First-principles data

carbon(10-11) surface (#148), H-passivated thin film, t = 10.2 Å
functional: PBEsol
computed Eg (direct): 4.174 eV
experimental value: bulk C (Fd-3m): smallest direct gap 7.3 eV (ultraviolet reflectance with Kramers-Kronig analysis)

GaTlSeTe (#156), freestanding sheet, number of layers: 2
functional: HSE06
computed Eg (direct): 1.346 eV

Te11Se (#5)
functional: r2SCAN
remark: doubtful: the gap is so narrow that the bands may be crossed or inverted
computed Eg (direct): 0.091 eV

MgScGaO4 (R3m), (11-20) surface, 4.9 Å film
functional: HSE06
computed Eg (direct): 4.533 eV

Na2S (Fm-3m), (110) surface, 20.3 Å film
functional: HSE06@PBE
computed Eg (direct): 3.460 eV

Rb2BrI(110) surface (#123), 14.2 Å thick film
functional: PBE+D4
computed Eg (direct): 4.082 eV

GaInPSb(11-20) surface (#156), 4.2 Å thick film
functional: PBE
computed Eg (direct): 1.466 eV

Ge2SSe (#11), freestanding sheet, number of layers: 2
functional: HSE06@PBE
computed Eg (direct): 1.749 eV
experimental value: bulk Ge2SSe (alloy, Pnma): smallest direct gap 1.38 eV (polarised absorption and photoreflectance)